calcium orthostannate (Ca2SnO4) (Pbam, #55), +1.5% equibiaxial strain in (001) by HSE06 (remark: without LO-TO splitting) => highest zone-center phonon frequency 619 cm-1
AlGa2BAs4 (P-42m, #111) by LDA => bulk modulus 87 GPa
yttrium nickel phosphide Y2NiP (Amm2, #38) by PBEsol => formation energy -1.03 eV/atom
Sr-Ca-Al compound SrCaAl (P4/nmm, #129) by HSE06 (remark: without LO-TO splitting) => highest zone-center phonon frequency 208 cm-1
Bi2Ti4Sb5As (Amm2, #38), +1.2% equibiaxial strain in (010) by LDA => density of states within about 0.4 eV of the Fermi level 0.490 states/eV per atom, energy relative to the unstrained cell 3.700 meV/atom, mean in-plane stress, positive in tension 2.268 GPa
ZnIn4P4Se (R3m) by rMS-RPBEl => calculated band gap 0.86 eV
Nb-Rh-Cd compound NbRh3Cd2 (P4/mmm, #123) by WC (remark: doubtful: it includes the strain energy of another functional's geometry) => formation energy -0.28 eV/atom
iron nickel mercury nitride FeNi2HgN (P4/mmm, #123) by r2SCAN => volume 11.7 Å³/atom
KInO2 (P63/mmc), -1% biaxial strain in the (11-20) plane by HSE06 (remark: without LO-TO splitting) => highest zone-center phonon frequency 528 cm-1
Mn2Ge (P63/mmc), +0.5% biaxial strain in the (0001) plane by rev-vdW-DF2 => volume 12.6 Å³/atom
ordered Ga0.5Al0.5As (R3m, #160) by HSE12s => calculated smallest direct gap 1.964 eV
gallium scandium indium nitride GaSc2In2N5 (C2/m, #12) by PBEsol (remark: without LO-TO splitting) => highest zone-center phonon frequency 600 cm-1
V2W (I4/mmm), on the lattice of Nb2W by TM => calculated band gap 0.00 eV
K2TeCl4 (I4/mmm) by HSE06 => mean electron effective mass 0.75 m_e
Sc-Au-Zn compound ScAu4Zn3 (P4/mmm, #123) by PET-OMAD-S (machine-learned potential) => shear modulus (Hill average) 24.61 GPa, Young's modulus (Hill average) 69.15 GPa, elastic constant C11 172.7 GPa, elastic constant C12 74.45 GPa, elastic constant C13 116.7 GPa, elastic constant C33 129.9 GPa
HfZrN2 (P63/mmc) by PET-MAD-S 1.6 (machine-learned potential) => elastic constant C44 168.3 GPa, Poisson's ratio (Hill average) 0.206, longitudinal speed of sound in a polycrystal 6.424 km/s, transverse speed of sound in a polycrystal 3.908 km/s, elastic Debye temperature 562.5 K
hR24-tungsten triboride by SevenNet-0 (machine-learned potential) => lowest optical phonon at the zone centre (negative if imaginary) 121.7 cm⁻¹
thortveitite-type scandium pyrogermanate, -0.75% equibiaxial strain in (100) by r2SCAN (remark: without LO-TO splitting) => highest zone-center phonon frequency 1035 cm-1
potassium niobate (KNbO3) (P4mm, #99), uniaxial ε_[001] = -4.5%, ε_⊥ = 0 by LDA (remark: without LO-TO splitting) => highest zone-center phonon frequency 648 cm-1; vs measured: unstrained KNbO3 (orthorhombic perovskite, Amm2): highest zone-centre phonon = 600 cm⁻¹ (ceramic, 300 K, Raman)
Li2HgSiSSe3 (Cm) by PET-MAD-S 1.6 (machine-learned potential) => shear modulus (Hill average) 18.09 GPa, Young's modulus (Hill average) 46.92 GPa, Poisson's ratio (Hill average) 0.297, longitudinal speed of sound in a polycrystal 3.695 km/s, transverse speed of sound in a polycrystal 1.986 km/s, elastic Debye temperature 231.6 K
Fr2NbOF5 (I4mm), -3% uniaxial strain along [100] by DD-r²SCANH => calculated smallest direct gap 9.191 eV
CaRh2GaSi (I4mm), at 5 GPa by PBEsol => volume 16.4 Å³/atom
Si5C3Ge2 (I-4m2, #119) by HISS => density of states within about 0.2 eV of the Fermi level 0.070 states/eV per atom
ordered Cs0.5Rb0.5Te (Pmc21, #26) by PBEsol => calculated band gap 0.98 eV
W-Al compound WAl5 (R32, #155), ε_[1-100] = +2.4%, uniaxial by PET-MAD-S 1.6 (machine-learned potential) => energy relative to the unstrained cell 4.232 meV/atom, uniaxial stress, positive in tension 3.595 GPa
cobalt nickel silicide Co3NiSi8 (Pm-3m, #221) by optB88-vdW => volume 13.0 Å³/atom
scheelite-type yttrium orthovanadate (I41/a, #88), uniaxial ε_[001] = +2%, ε_⊥ = 0 by PBEsol => static dielectric constant 17.1; vs measured: unstrained YVO4 (I41/amd): static permittivity = 9.9 (polycrystal, microwave dielectric measurement)
tantalum zirconium silicide TaZrSi4 (Cm, #8) by PBEsol => volume 16.7 Å³/atom
Ta-Pd compound Ta4Pd (Fmmm, #69) by PBEsol => elastic Debye temperature 239.6 K
tin lead sulfide SnPb3S8 (P422, #89) by PBEsol => transverse speed of sound in a polycrystal 2.000 km/s, elastic Debye temperature 235.8 K
barium strontium molybdenum oxide BaSrMo2O8 (I-4m2, #119) by r2SCAN => volume 18.0 Å³/atom
Al5PAsSb3 (R3m, #160) by SevenNet-0 (machine-learned potential) => shear modulus (Hill average) 20.73 GPa, Young's modulus (Hill average) 55.20 GPa, elastic constant C11 81.38 GPa, elastic constant C12 39.55 GPa, elastic constant C13 37.58 GPa, elastic constant C33 101.0 GPa